K (Im-3m): theory against experiment

Volume. Calculations give 76.6 Å³/atom with r²SCANh, 79.12 Å³/atom with revPBE, 62.43 Å³/atom with DFT-LDA, 73.08 Å³/atom with DFT (PBE), 74.24 Å³/atom with vdW-DF-cx, 73.77 Å³/atom with r²SCAN+D3(BJ), 73.51 Å³/atom with PW91, 75.47 Å³/atom with HSE06 hybrid DFT, 71.04 Å³/atom with optPBE-vdW, 74.11 Å³/atom with r²SCAN+D3, 76.86 Å³/atom with rSCAN, 65.06 Å³/atom with vdW-DF, 76.4 Å³/atom with r2SCAN meta-GGA and 70.84 Å³/atom with DFT (PBEsol). Experiment gives 71.77 Å³/atom (66 K, diffraction), 75.62 Å³/atom (diffraction) and 72.23 Å³/atom (78 K, diffraction).

C12. Calculations give 3.9 GPa with PBE+D3, 6.14 GPa with PET-OMAD-S (machine-learned potential), 3.5 GPa with optB86b-vdW, 1.96 GPa with SevenNet-0 (machine-learned potential), 3.21 GPa with WC, 3.3 GPa with r²SCAN+D3, 3.33 GPa with r²SCAN+D3(BJ), 3.2 GPa with r2SCAN meta-GGA, 4.25 GPa with DFT-LDA, 3.51 GPa with DFT (PBEsol), 3.2 GPa with r²SCAN+D4, 2.9 GPa with revPBE, 3.33 GPa with r²SCAN+D3(BJ)+SOC and 3.4 GPa with DFT (PBE). Experiment gives 3.18 GPa (single crystal, 298 K).

Lattice constant a. Calculations give 5.267 Å with DFT (PBE), 5.329 Å with PBE0, 5.346 Å with r2SCAN meta-GGA, 5.32 Å with revTPSS, 5.162 Å with optB88-vdW, 5.2 Å with rev-vdW-DF2, 5.276 Å with LAK, 5.306 Å with r²SCAN+rVV10, 5.437 Å with RPBE, 5.213 Å with revPBE+D3, 5.295 Å with vdW-DF-cx, 5.324 Å with HSE06 hybrid DFT, 5.042 Å with DFT-LDA and 5.214 Å with DFT (PBEsol). In the lab it is 5.32 Å (bcc), 5.31 Å (bcc, 293 K) and 5.344 Å (bcc, 298 K).

C44. Calculations give 2.73 GPa with PW91, 2.89 GPa with DFT (PBEsol), 2.79 GPa with WC, 2.72 GPa with DFT (PBE), 2.65 GPa with r2SCAN meta-GGA, 2.41 GPa with PET-OMat-S (machine-learned potential), 3.2 GPa with DFT-LDA, 2.75 GPa with r²SCAN+D3(BJ), 2.49 GPa with revPBE, 2.7 GPa with rev-vdW-DF2, 2.7 GPa with HSE06 hybrid DFT, 3.09 GPa with PET-MAD-S 1.6 (machine-learned potential), 4.02 GPa with AM05 and 2.8 GPa with HSEsol. Measurements give 1.88 GPa (single crystal, 298 K, adiabatic) and 1.9 GPa.

Debye temperature. Calculations give 131.3 K with SevenNet-0 (machine-learned potential), 86.5 K with rVV10, 89.9 K with vdW-DF-cx, 93.5 K with DFT-LDA, 96.7 K with HSE06 hybrid DFT, 92.5 K with r²SCAN+rVV10, 144.4 K with AM05, 83.5 K with rev-vdW-DF2, 91.74 K with DFT (PBE), 91.1 K with r2SCAN meta-GGA, 102.2 K with PBE+D3(BJ), 90.4 K with DFT (PBEsol), 83.9 K with BEEF-vdW and 89.8 K with optB88-vdW. Measurements give 91 K (low-temperature value), 100 K (bcc, 298 K) and 90 K (approximate value).

Electron-phonon coupling. Calculations give 0.099 with r2SCAN meta-GGA and 0.125 with DFT (PBEsol). Experiment gives 0.13 (empirical, from tunnelling, Tc and specific heat) and 0.11 (point-contact (transport-like) lambda, free-electron model, point-contact spectroscopy).